Calculated properties

formula & space group & system & functional & calculated band gap [eV] & experiment \\
\hline
PdAuAg & C2 & - & PBEsol & 0.0 & - \\
RhPoAt & C2/m & sheet, 2 layers & rVV10 & 0.2 & - \\
GaAl$_2$AsSb$_2$(100) surface & I$\bar{4}$m2 & 10.6 Å film & HSE06 & 1.0 & - \\
epsilon-FeSi & P2$_1$3 & - & PBEsol+DMFT & 0.0 & band gap 0.07 eV (cubic B20, single crystal, 10 K, infrared reflectivity with Kramers-Kronig analysis) \\
Cs2SrMnBr6 & P-3m1 & (10-10) surface, 13.3 Å film & WC & 2.2 & - \\
MoRh$_5$Ga$_4$(110) surface & P4/mmm & 8.1 Å film & r²SCAN+rVV10 & 0.0 & - \\
ZnAlPS & - & slab model of the (11$\bar{2}$0) surface, about 13 Å thick (on the ordered crystal's own axes), with As for the outermost P & LDA & 1.7 & - \\
WMnNi$_2$(100) surface & I4/mmm & 5.3 Å film & r2SCAN & 0.0 & - \\